PBE+D3(BJ) gives TiSn$_{3}$S$_{2}$Se$_{6}$ [P3m1, trigonal] a V/N of 24 Å^3/atom.
WC gives Sn2GeSi7 [R3m] (+3% biaxial strain in the (0001) plane) an electronic DOS in a window of about ±0.2 eV centered on the Fermi energy of 0.058 states/eV per atom.
PET-OMAD-S (machine-learned potential) gives K$_{2}$CuSb [Cmcm, orthorhombic] a V/N of 31 Å^3/atom.
PET-OMat-S (machine-learned potential) predicts that alpha-iron has a longitudinal sound speed in the polycrystalline material of 5.335 km/s, a transverse wave speed c$_{T}$ in a polycrystalline solid of 3.169 km/s and an elastic Debye temperature θ$_{D}$ of 464.4 K. Experimentally, it has a longitudinal speed of sound of 5950 m/s (polycrystal, electrolytic), a transverse speed of sound of 3.24 km/s (α, 298 K) and a Debye temperature of 464 K (single crystal, from elastic constants, from literature single-crystal elastic constants).
GGA-PBE gives CdZn$_{5}$S$_{6}$ [P3m1, trigonal] (+3% equibiaxial strain in (0001)) a theoretical E$_{g}$^dir of 1.743 eV.
r²SCAN gives PdCuAuSn [Pmm2, orthorhombic] (-2.4% equibiaxial strain in (100)) a distance from Pd to its farthest first-shell neighbor of 2.939 Å and a strain component in the direction normal to (100) of 3.039 %.
GGA-PBE predicts that SnSi$_{5}$C$_{3}$Ge$_{3}$ [Pm, monoclinic] (remark: doubtful: it includes the strain energy of another functional's geometry) has a formation energy from the elements of 0.3 eV atom⁻¹.
r²SCAN predicts that tantalum mononitride [P6$_{3}$/mmc, hexagonal] has a V/N of 11 Å^3/atom. Experimentally, TaN (P6/mmm) has a volume of 11.28 Å³/atom (diffraction).
DFT-LDA gives RuFeTe4 [P2/m] (+2% uniaxial strain along [010], other dimensions held) a mean nearest-neighbour distance of 2.538 Å, a minimum first-shell coordination distance d$_{min}$ of Fe of 2.505 Å and a distance from Fe to its farthest first-shell neighbor of 2.558 Å.
r²SCAN gives Li$_{6}$O$_{2}$ClBr [P4/mmm, tetragonal] (-1% equibiaxial strain in (001)) an E(ε) − E(0) of 0.828 meV atom⁻¹ and a direction-averaged in-plane stress σ$_{ip}$ (positive for tension) of -1.134 GPa.
GGA-PBE predicts that PbCdSeTe [R3m, rhombohedral] (-1.5% equibiaxial strain in (0001)) has an E(ε) − E(0) of 2.990 meV atom⁻¹ and a direction-averaged in-plane stress σ$_{ip}$ (positive for tension) of -1.065 GPa.
PET-OMat-S (machine-learned potential) predicts that In$_{4}$AlN$_{3}$Sb$_{2}$ [Cm, monoclinic] (remark: doubtful: it relaxed to a cell whose proportions differ from the given one's by over 8%) has a V/N of 21 Å^3/atom.
GGA-PBEsol gives LaB$_{12}$Si [P4/mmm, tetragonal] a density of 3.513 g/cm³, a mean nearest-neighbour distance of 1.846 Å, a unit cell dimension a of 4.122 Å, a c-axis length of 8.253 Å and an avg. NN distance at the La site (24 neighbors) of 3.035 Å.
r2SCAN+D3(BJ) predicts that H$_{4}$ScNF$_{4}$ [I4/mcm, tetragonal] has a density of 2.329 g/cm³, a mean nearest-neighbour distance of 1.511 Å, a minimum first-shell coordination distance d$_{min}$ of Sc of 1.983 Å and a distance from Sc to its farthest first-shell neighbor of 2.020 Å.
GGA-PBE gives Bi2CdO4 [I4/mmm] (at 4 GPa) a V/N of 15 Å^3/atom. In experiments on Bi2CdO4 (I41/amd) at ambient pressure, the volume is 17.49 Å³/atom (293 K, diffraction).
HSEsol predicts that Hg$_{4}$S$_{2}$SeTe [P1, triclinic] (P1 ordering, 58% unlike pairs) (remark: doubtful: it includes the strain energy of another functional's geometry) has a ΔE relative to the Cm ordered structure (46% unlike pairs) of -5.059 meV atom⁻¹.